Simulation summary

Crystal & Space group & Case & observed & Theory & Remark & me* [m₀] \\
\hline
Ga3PAs2 & P3m1, #156 & - & - & revPBE & - & 0.03 \\
LiMg6GaO8 & P4/mmm, #123 & +2% uniaxial strain along [110], other dimensions held & - & PBE & - & 0.42 \\
In2Ga3N5 & C2 & - & - & rSCAN & - & 0.11 \\
TaNbO5 & Pm, #6 & +1% biaxial strain in the (010) plane & - & LDA & doubtful & 0.66 \\
Sr2OCl2 & Cmmm, #65 & at 6 GPa & - & GLLB-SC & - & 0.63 \\
cubic SrTiO3 & Pm-3m, #221 & +1% biaxial strain in the (001) plane & SrTiO3 (Pm-3m): electron mass = 1.8 mₑ (roughly, a density-of-states mass, at light doping, below 9 K, from the electronic specific heat, on Nb-doped single crystals) & r2SCAN & - & 0.62 \\
InGa3O6 & R3, #146 & +3% biaxial strain in the (0001) plane & - & WC & - & 0.19 \\
Pt3CdO6 & Cmmm, #65 & - & - & r2SCAN & - & 2.53 \\